ordered CuSn0.5Si0.5F6 (No. 2) by DFT (PBEsol) => atomic volume 12.1 Å³ per atom
SnZrO3 (No. 38), +0.5% isotropic strain within the (010) plane by r2SCAN meta-GGA => atomic volume 14.6 Å³ per atom
Mn3Si (No. 223) by MACE-MPA-0 (machine-learned potential) => atomic volume 11.1 Å³ per atom; vs experiment: Mn3Si (Fm-3m): volume = 11.67 Å³/atom (diffraction)
Pd7Ni (No. 225), ferromagnetic (001) sheets with alternating magnetization by DFT (PBEsol) => atomic volume 14.1 Å³ per atom
ordered Rb1.5K0.5CaPb (No. 6) by PET-OMAD-S (machine-learned potential) => atomic volume 49.2 Å³ per atom
Ta2NbSbO10 (Pm), +1.5% biaxial strain in the (010) plane by DFT (PBEsol) => atomic volume 17.1 Å³ per atom
W2Cu5Pt7Pd2 (No. 121) by r2SCAN meta-GGA => atomic volume 14.2 Å³ per atom
TaTi3P4 (No. 5) by DFT (PBEsol) => atomic volume 15.2 Å³ per atom
Mn2IrCo2PdGa2 (No. 115), +1.2% isotropic strain within the (001) plane by DFT (PBEsol) => atomic volume 12.8 Å³ per atom
BaS6 (No. 15) by r2SCAN meta-GGA => atomic volume 27.8 Å³ per atom
YPb2TaO6 (No. 87), external pressure of 6 GPa by PET-OMAD-S (machine-learned potential) => atomic volume 13.6 Å³ per atom
Pd4Cu5 (I4/mmm) by EAM (force field) => atomic volume 13.3 Å³ per atom
Sc2In2P3F3 (No. 5) by HSE06 hybrid DFT => atomic volume 20.5 Å³ per atom
CsNa2As (No. 166) by AM05 => atomic volume 33.8 Å³ per atom
ordered Sn0.25Ge0.75S0.25Se0.75 (No. 8) by PBEsol+U => atomic volume 22.4 Å³ per atom
Ti3Fe2Ag (No. 123) by EAM (force field) => atomic volume 15.4 Å³ per atom
Sc4PdNi3 (No. 166) by SG4 => atomic volume 15.9 Å³ per atom
CoSb2MnO6 (C2/c) by PBE+U => atomic volume 13.6 Å³ per atom
Hf2V2C3N (No. 166) by HSE06 hybrid DFT => atomic volume 10.4 Å³ per atom
AgSnTlS3 (Cmcm), -1.6% biaxial strain in the (001) plane by PET-OMAD-S (machine-learned potential) => atomic volume 22.2 Å³ per atom
TaWS5 (No. 15), external pressure of 3 GPa by r2SCAN meta-GGA => atomic volume 20.8 Å³ per atom
NpSn3 (No. 221), +3% isotropic strain within the (001) plane by DFT-LDA => atomic volume 23.9 Å³ per atom; vs experiment: unstrained NpSn3 (Pm-3m): volume = 24.77 Å³/atom (diffraction)
Pt8Cu3AgGa4 (No. 71), external pressure of 2.5 GPa by CHGNet 0.3.0 (machine-learned potential) => atomic volume 14.5 Å³ per atom
VPtGe (No. 11) by r2SCAN meta-GGA => atomic volume 14.5 Å³ per atom
NbIrCuAl (No. 216) by BEEF-vdW => atomic volume 15.0 Å³ per atom
C34H42N6NiS4 (P-1), at 1 GPa by rVV10 (remark: doubtful: the cell isn't fully relaxed) => atomic volume 9.3 Å³ per atom; vs experiment: C34H42N6NiS4 (P-1) at ambient pressure: volume = 10.96 Å³/atom (296 K, diffraction)
SrPbMo2O8 (No. 82), -1.6% uniaxial deformation along [001] by OFR2 => atomic volume 14.5 Å³ per atom
ZrCo2Ge3 (I4/mmm), -2% biaxial strain in the (001) plane by r2SCAN meta-GGA => atomic volume 14.8 Å³ per atom
Al3Cu4 (No. 139), +1% uniaxial deformation along [001] by SevenNet-0 (machine-learned potential) => atomic volume 13.2 Å³ per atom
Zn2Cd4Se3Te3 (No. 8) by r2SCAN meta-GGA => atomic volume 29.7 Å³ per atom
CrFePt6 (No. 123) by DFT (PBEsol) => atomic volume 14.4 Å³ per atom
downeyite (SeO2), -1.2% uniaxial deformation along [100] by rev-vdW-DF2 => atomic volume 14.7 Å³ per atom; vs experiment: unstrained SeO2 (P42/mbc): volume = 14.75 Å³/atom (286 K, diffraction)